First-principles data

cubic CdF$_2$ by HSE06@PBE -> theoretical min. direct gap 5.615 eV; vs expt.: smallest direct gap = 8.4 eV
rock-salt MgSe in Fm-3m, +5.4% shear strain between [110] and [001] by PBE0@PBE -> theoretical min. direct gap 3.936 eV; vs expt.: unstrained MgSe (zinc blende, F-43m): band gap = 4.05 eV (300 K)
rutile SnO$_2$, at a pressure of 4 GPa by HSE06@PBE -> theoretical min. direct gap 2.959 eV; vs expt.: SnO2 (P42/mnm): band gap = 3.6 eV (n-type)
wurtzite InN in P63mc, +1.2% biaxial strain in the (0001) plane by PBEsol (remark: doubtful: the gap is so narrow that the bands may be crossed or inverted) -> theoretical min. direct gap 0.037 eV; vs expt.: unstrained InN (wurtzite, P63mc): band gap = 0.7 eV (298 K, approximate)
zircon LuVO$_4$ by PBE0 -> theoretical min. direct gap 5.143 eV; vs expt.: band gap = 3.76 eV (optical absorption)
C in Fd-3m, -0.8% biaxial strain in the (001) plane by WC -> theoretical min. direct gap 5.546 eV; vs expt.: unstrained C (diamond, Fd-3m): smallest direct gap = 7.02 eV (single crystal, 295 K, type IIb, optical)
rhombohedral BaTiO$_3$, -3% [0001] uniaxial strain by HSE06 -> theoretical min. direct gap 3.610 eV; vs expt.: unstrained BaTiO3 (tetragonal, P4mm): smallest direct gap = 3.05 eV (single crystal, 298 K, from k^2 extrapolation, optical absorption edge)
AlBP$_2$ in P$\bar{4}$m2, (110)-plane biaxial strain: -1.5% by PBE -> theoretical min. direct gap 0.610 eV
AlP in F$\bar{4}$3m, same cell size and shape as AlAs by PBEsol -> theoretical min. direct gap 2.228 eV; vs expt.: unstrained AlP (F-43m): smallest direct gap = 3.62 eV
K3AuO in Pm-3m, -1% biaxial strain in the (001) plane by PBE0@PBE -> theoretical min. direct gap 2.626 eV
NaNCO in R3m by PBE0@PBE -> theoretical min. direct gap 6.823 eV
MoSi2-type OsAl$_2$, (110)-plane biaxial strain: +0.5% by LDA -> theoretical min. direct gap 1.190 eV
α-Zr$_2$N$_2$S, (0001)-plane biaxial strain: +2%, cell clamped out of plane by HSE06 -> theoretical min. direct gap 2.552 eV
GaB$_2$N$_2$P in I$\bar{4}$m2, (001)-plane biaxial strain: +1.2% by HSE03 -> theoretical min. direct gap 1.677 eV
cubic BAs, (001)-plane biaxial strain: +3%, cell clamped out of plane by PBE+D4 -> theoretical min. direct gap 2.913 eV; vs expt.: unstrained BAs (zinc blende, F-43m): smallest direct gap = 4.12 eV (300 K, spectroscopic ellipsometry)
rocksalt SrO in Fm$\bar{3}$m, at a pressure of 12 GPa by LDA -> theoretical min. direct gap 2.972 eV; vs expt.: SrO (Fm-3m): smallest direct gap = 5.79 eV (at X, at an unstated temperature, by optical measurements, on a single crystal)
SiGe in P$\bar{3}$m1, (0001)-plane biaxial strain: +1% by HSE06 -> theoretical min. direct gap 0.550 eV
beta-SiC by GW (G0W0 from PBE) -> theoretical min. direct gap 5.634 eV; vs expt.: smallest direct gap = 6.0 eV (cubic, 300 K)
ScAuO$_2$ in P6$_3$/mmc by PBEsol -> theoretical min. direct gap 1.921 eV
zincblende InP, (110)-plane biaxial strain: -2% by GW (G0W0 from PBE) -> theoretical min. direct gap 1.311 eV; vs expt.: unstrained InP (cubic (-43m), F-43m): band gap = 1.35 eV
B$_2$NP in I$\bar{4}$2d, (110)-plane biaxial strain: +1.5%, cell clamped out of plane by HSE06@PBE -> theoretical min. direct gap 3.315 eV
zincblende ZnSe, (111)-plane biaxial strain: +2% by PBEsol -> theoretical min. direct gap 1.027 eV; vs expt.: unstrained ZnSe (cubic, F-43m): band gap = 2.6 eV
hexagonal diamond Si, at a pressure of 2 GPa by HSE06 -> theoretical min. direct gap 1.780 eV; vs expt.: Si (Fd-3m) at ambient pressure: smallest direct gap = 3.34 eV (at zone centre)
rocksalt ZnO by HSE06 -> theoretical min. direct gap 3.762 eV; vs expt.: ZnO (P63mc): band gap = 3.4 eV (0 K)
SrZnSbF in P4/nmm by HSE06 -> theoretical min. direct gap 0.641 eV
MgC2 in I4/mmm by PBE -> theoretical min. direct gap 3.329 eV
zincblende BP in F$\bar{4}$3m, uniaxial [001] strain of +2.4%, laterally clamped by PBE0@PBE -> theoretical min. direct gap 4.817 eV; vs expt.: BP (F-43m): smallest direct gap = 4.25 eV (film, photo- and electroreflectance)
rocksalt BaSe in Fm$\bar{3}$m, (001)-plane biaxial strain: +2%, cell clamped out of plane by GW (G0W0 from PBE) -> theoretical min. direct gap 3.393 eV; vs expt.: unstrained BaSe (NaCl type, Fm-3m): smallest direct gap = 3.66 eV (single crystal, 2 K, direct gap at X point)
CsO in P63/mmc by SCAN -> theoretical min. direct gap 2.588 eV
CdZnS$_2$ in P3m1 by HSE06 -> theoretical min. direct gap 2.568 eV
KF in Fm-3m by WC -> theoretical min. direct gap 6.200 eV; vs expt.: band gap = 11.0 eV (NaCl structure, approximate value)
In4P3As in I-42m by AM05 -> theoretical min. direct gap 0.395 eV